Within HISS, the (101) facet of Zr8Au intermetallic (space group I4/mmm, #139) (11.6-Å-thick slab) is found to have a theoretical band gap of 0.00 eV. The (11-20) facet of SrZn2F6 (strontium zinc fluoride) (space group P-31m, #162) (8.0-Å-thick slab) was studied in DFT (PBEsol), where its electron affinity equals 3.43 eV. Within r2SCAN meta-GGA, Zn2Al2InMnS8 (space group C2/m, #12) is found to have a density of states within about 0.4 eV of the Fermi level of 0.103 states/eV per atom, a spin polarisation near the Fermi level of 99.92 %, a largest spin moment on one atom of 3.880 μB and an energy of mixing from Zn2In3MnS8 and Zn2Al3MnS8 in the R-3m structure of 12.54 meV/atom. The (100) facet of CrRu2 intermetallic (space group Pnma, #62) (5.1-Å-thick slab) was studied in TM, where its density of states within about 0.2 eV of the Fermi level equals 1.188 states/eV per atom. Within rev-vdW-DF2, chalcopyrite MgSiAs2 is found to have a theoretical widest gap near the Fermi level of 1.185 eV and a theoretical gap between filled and empty levels of 1.185 eV. Measurements on MgSiAs2 (I-42d) find a band gap of 1.83 eV. A neutral V_Rh center in RhPd2In4 intermetallic (space group I4/mmm, #139) (28-atom host supercell) was studied in HSE06 hybrid DFT, where its density of states within about 0.4 eV of the Fermi level equals 0.349 states/eV per atom. Ba3SrCa2 intermetallic (space group P4/mmm, #123) was studied in DFT (PBEsol), where its energy of formation equals 0.02 eV/atom. Within DFT (PBEsol), In substituting for Ag in Au3Ag2Sn2 (space group C2/m) (1 in 8) is found to have a density of states within about 0.4 eV of the Fermi level of 0.313 states/eV per atom. Within optB86b-vdW, HfTaGe (hafnium tantalum germanide) (space group P4/nmm, #129) is found to have a density of states within about 0.2 eV of the Fermi level of 0.396 states/eV per atom. Within r2SCAN meta-GGA, the (100) surface of SrAs (space group Immm) (11.4 Å film) is found to have a mean distance to the nearest neighbour of 2.780 Å, a distance between the film's outermost nuclei of 9.193 Å and a shortest distance between two atoms of 2.453 Å. The (101) facet of ScCr2Ga4 intermetallic (space group I4/mmm, #139) (7.8-Å-thick slab) was studied in r²SCAN+rVV10 (remark: doubtful: the cells may be in different spin or electronic states, so their differences needn't come from the stated change), where its net moment equals 0.91 μB/atom. Within DFT (PBEsol), the (001) facet of NaHF2 (space group Pnnm, #58) (5.2-Å-thick slab) is found to have an ionization energy of 7.77 eV. Within r2SCAN meta-GGA, a Zn_Si center in Ba2PtSi (barium platinum silicide) (space group Amm2, #38) (substitution level 1/8) is found to have a density of states within about 0.4 eV of the Fermi level of 0.618 states/eV per atom. Within DFT (PBEsol), Cd substituting for Mg in SrMg4Y3 (space group P4/mmm) (1 in 16) is found to have a substitution energy of -0.57 eV. Within DFT (PBEsol), a neutral V_Fe center in MgLa2FeO6 (magnesium lanthanum iron oxide) (space group R-3, #148) (40-atom host supercell) is found to have a density of states within about 0.4 eV of the Fermi level of 0.345 states/eV per atom, a spin polarisation near the Fermi level of 12.79 %, a net spin moment of the cell of 8.081 μB and a largest spin moment on one atom of 2.178 μB. A Cu_Co center in ErCoIn5 intermetallic (space group P4/mmm, #123) (substitution level 1/4) was studied in DFT (PBEsol) (remark: doubtful), where its density of states within about 0.4 eV of the Fermi level equals 1.125 states/eV per atom, its spin polarisation near the Fermi level equals 4.54 %, its net spin moment of the cell equals 0.201 μB and its largest spin moment on one atom equals 2.445 μB. Within PET-OMat-S (machine-learned potential), Rb2ReBr6 (rubidium rhenium bromide) (space group Fm-3m, #225) (remark: not the ground state) is found to have a shear modulus (Hill average) of 4.52 GPa, a Young's modulus (Hill average) of 11.74 GPa, an elastic constant C11 of 14.23 GPa, an elastic constant C12 of 7.42 GPa, an elastic constant C44 of 5.47 GPa and a Poisson's ratio (Hill average) of 0.298. Within HISS, the (11-20) facet of FeCo7 intermetallic (space group P-6m2, #187) (3.7-Å-thick slab) (remark: doubtful: it includes the strain energy of another functional's geometry) is found to have a surface energy of 1.27 J/m2. The (11-20) surface of Ta7Mo (space group R-3m) (9.2 Å film) was studied in DFT (PBEsol), where its work function equals 4.82 eV. Within MN15, a neutral As-on-Mg antisite in CsMg2Zn2As3 (space group P-4m2) (32-atom cell) (remark: doubtful: a hybrid seldom loses a moment, so this one has probably kept a false state from its start) is found to have a theoretical widest gap near the Fermi level of 0.578 eV, a theoretical gap between filled and empty levels of 0.000 eV, a net spin moment of the cell of 0.000 μB and a largest spin moment on one atom of 0.000 μB. Within DFT (PBEsol), a neutral Hf_Ni center in ordered Hf0.5Ti0.5NiGe2 (space group P4mm, #99) (32-atom cell, chemical potentials of the pure elements) is found to have a defect formation energy of 1.03 eV. The (100) facet of BaSnNb2O8 (barium tin niobium oxide) (space group C2/m, #12) (13.5-Å-thick slab) was studied in HSE03, where its theoretical smallest direct gap equals 2.784 eV. Within r2SCAN meta-GGA, vanadium at the Zr position in HfZrMoZn intermetallic (space group P4mm, #99) (substitution level 1/8) is found to have a substitution energy of 0.62 eV. Within r2SCAN meta-GGA, the (11-20) facet of BaAu2Sn intermetallic (space group R-3m, #166) (11.9-Å-thick slab) is found to have a mean distance to the nearest neighbour of 2.961 Å, a distance between the film's outermost nuclei of 9.671 Å and a shortest distance between two atoms of 2.803 Å. The (010) facet of scrutinyite (PbO2) (5.9-Å-thick slab) was studied in r²SCAN+rVV10, where its theoretical band gap equals 0.77 eV. Experiment gives bulk PbO2 (β, P42/mnm) an optical gap of 1.7 eV. A Nb_Hf center in HfPtSi (hafnium platinum silicide) (space group Pnma, #62) (substitution level 1/8) was studied in HSE06 hybrid DFT, where its substitution energy equals 0.95 eV. Within r2SCAN meta-GGA, Cs2NiCl5 (cesium nickel chloride) (space group I4mm, #107) is found to have a volume of 33.2 Å³/atom. A neutral Sn_Hf center (13-fold site) in Hf6RhSn2 intermetallic (space group P-62m, #189) (27-atom cell, chemical potentials of the pure elements) was studied in SCAN (remark: doubtful: it includes the strain energy of another functional's geometry), where its defect formation energy equals 1.22 eV. Within HSE06 hybrid DFT, Sn substituting for Co in Mn2CoAl (space group F-43m) (1 in 8) (remark: doubtful: the run may have ended in a false, metastable or unconverged electronic or spin state) is found to have a net spin moment of the cell of 69 μB and a largest spin moment on one atom of 3.958 μB. Within GW (G0W0 from r²SCAN), the (010) facet of Sr3SSe2 (space group Immm, #71) (9.2-Å-thick slab) is found to have a theoretical band gap of 4.45 eV. Within r²SCAN+rVV10, Ra4Mg4Sb3PH4 (space group P3m1) (remark: doubtful: it includes the strain energy of another functional's geometry) is found to have an energy of formation of -0.86 eV/atom. A (10-10) film of CdSe (about 11 Å thick) was studied in MS2, where its theoretical smallest direct gap equals 1.450 eV.